First-principles data

Task: estimate the MACE-MPA-0 (machine-learned potential) result for TiNiCuCd [P4mm] (remark: without LO-TO splitting).
Answer: maximum zone-center phonon frequency (no LO-TO splitting) 232 cm-1

Q: What does PBE give for antifluorite Ir2P (remark: without LO-TO splitting)?
A: The maximum zone-center phonon frequency (no LO-TO splitting) is 316 cm-1.

Q: What does PBE+U give for NaGdTiO4 [Pbcm]?
A: The a-axis lattice constant is 12.68 Å, the unit-cell edge length b is 5.423 Å and the cell parameter along the c axis is 5.306 Å.

Task: estimate the PBEsol result for cubic perovskite BaO3Zr (-1.2% uniaxial deformation along [001]).
Answer: theoretical direct band gap 3.266 eV
As measured, unstrained BaO3Zr (cubic perovskite, Pm-3m) has a smallest direct gap of 4.86 eV (UV-visible transmittance).

Q: What does LDA give for w-BN [P63mc, No. 186]?
A: The elastic stiffness constant C33 is 1099 GPa and the elastic stiffness constant C44 is 346.0 GPa.

Task: estimate the PET-MAD-S 1.6 (machine-learned potential) result for β-Li3O4P [Pmn21, No. 31] (-1.5% isotropic strain within the (100) plane).
Answer: E_strained − E_unstrained 1.802 meV/atom and average in-plane stress (tensile positive) -2.031 GPa

Task: estimate the r2SCAN result for Rb2Ni6O7 [Pnnm].
Answer: largest single-site spin moment (m_max) 1.610 μB

Task: estimate the GFN1-xTB (tight binding) result for ordered AgCl0.8Br0.2 [I4/mmm, No. 139].
Answer: effective mass of electrons 0.72 m0

Task: estimate the PET-MAD-S 1.6 (machine-learned potential) result for BaO3Se [P21/m, No. 11].
Answer: average volume per atom 17.4 Å3/atom

Task: estimate the LAK result for Si6GeC5 [P31m] (+1.5% uniaxial strain along [11-20]).
Answer: effective mass of electrons 0.33 m0

Task: estimate the PBE result for a two-dimensional (2D) nanosheet of O4SSn.
Answer: ionization potential (IP) 7.98 eV

Q: What does PBEsol give for HfNbO8Ti2 [Cmm2, No. 35] (under +4.5% shear between [100] and [001]) (remark: doubtful)?
A: The density of electronic states g(E) within roughly 0.4 eV on either side of the Fermi level is 0.346 states/eV per atom and the DOS spin polarization near E_F is 37.97 %.

Q: What does rev-vdW-DF2 give for Al2SeS [P-6m2]?
A: The ρ_calc is 2.907 g/cm3, the average nearest-neighbor distance ⟨d_NN⟩ is 2.396 Å, the a-axis lattice constant is 3.669 Å, the cell parameter along the c axis is 16.16 Å and the average of the 4 shortest interatomic distances from the Al site is 2.442 Å.

Task: estimate the PBEsol result for ordered Zr0.5Ti0.5Se2 [P2/m, No. 10].
Answer: density of electronic states g(E) within roughly 0.2 eV on either side of the Fermi level 0.168 states/eV per atom

Task: estimate the PET-OMat-S+D3(BJ) (machine-learned potential) result for Al4SbAs3 [P-43m] (remark: without LO-TO splitting).
Answer: maximum zone-center phonon frequency (no LO-TO splitting) 386 cm-1

Q: What does LDA give for ordered Ge0.875Sn0.125 [R3, No. 146]?
A: The density of electronic states g(E) within roughly 0.2 eV on either side of the Fermi level is 0.244 states/eV per atom.